Simulation summary

PrP₃O₉ in C222₁; r²SCAN (remark: without LO-TO splitting); top optical phonon: 1280 cm-1
magnesium cadmium selenide (Mg₄CdSe₅) in P3m1; r²SCAN+rVV10 (remark: without LO-TO splitting); top optical phonon: 334 cm-1
magnesium mercury oxide (MgHgO₂) in R3̄m; r²SCAN (remark: without LO-TO splitting); top optical phonon: 682 cm-1
molybdenum oxide (MoO₃) in Pc; r²SCAN+rVV10 (remark: without LO-TO splitting); top optical phonon: 1021 cm-1; vs experiment: MoO3 (α, orthorhombic, Pnma): highest zone-centre phonon 995 cm⁻¹ (powder, Raman-active modes only, Raman scattering)
LaOBr in P4/nmm; r²SCAN (remark: without LO-TO splitting); top optical phonon: 455 cm-1
LiCoPO4 in Pnma; r²SCAN+U (remark: without LO-TO splitting); top optical phonon: 1133 cm-1
CsSmO2 in P63/mmc; r²SCAN (remark: without LO-TO splitting); top optical phonon: 461 cm-1
BaMg2OsH8 in P42/mmc; r²SCAN (remark: has imaginary modes; without LO-TO splitting); top optical phonon: 2077 cm-1
AlAsO₄ in P3₁21; r²SCAN (remark: without LO-TO splitting); top optical phonon: 1028 cm-1
BeSiSb₂ in I4̄2d; r²SCAN+rVV10 (remark: without LO-TO splitting); top optical phonon: 508 cm-1
C₁₀H₈AgN₃O₂ in P2/c; r²SCAN+rVV10 (remark: has imaginary modes; without LO-TO splitting); top optical phonon: 3184 cm-1
TlAs₂O₆ in P3̄1m; r²SCAN (remark: without LO-TO splitting); top optical phonon: 745 cm-1
Ga2SiTe in I-42d; r²SCAN+rVV10 (remark: without LO-TO splitting); top optical phonon: 412 cm-1
Ta6S in P-1; r²SCAN (remark: without LO-TO splitting); top optical phonon: 394 cm-1
strontium copper arsenide (SrCuAs) in P6₃/mmc; r²SCAN (remark: without LO-TO splitting); top optical phonon: 198 cm-1
Ag₂BeSiTe₄ in I4̄; r²SCAN+rVV10 (remark: without LO-TO splitting); top optical phonon: 438 cm-1
silver magnesium indium telluride (AgMg₂InTe₄) in I4̄2m; r²SCAN+rVV10 (remark: without LO-TO splitting); top optical phonon: 259 cm-1
RbAu3S2 in P-3m1; r²SCAN+rVV10 (remark: without LO-TO splitting); top optical phonon: 340 cm-1
Ag2CrF8 in P-1; r²SCAN (remark: has imaginary modes; without LO-TO splitting); top optical phonon: 634 cm-1
barium palladium oxide (Ba₄PdO₆) in R3̄c; r²SCAN (remark: without LO-TO splitting); top optical phonon: 480 cm-1
hexagonal LaCl₃; r²SCAN+rVV10 (remark: without LO-TO splitting); top optical phonon: 258 cm-1; vs experiment: highest zone-centre phonon 217 cm⁻¹ (Raman scattering)
rubidium copper chloride (Rb₂CuCl₃) in Pnma; r²SCAN+rVV10 (remark: without LO-TO splitting); top optical phonon: 234 cm-1
calcium gallium phosphide (CaGaP) in Pnma; r²SCAN (remark: has imaginary modes; without LO-TO splitting); top optical phonon: 341 cm-1
B₃N₃H₃Br₃ in Pnma; r²SCAN+rVV10 (remark: without LO-TO splitting); top optical phonon: 3537 cm-1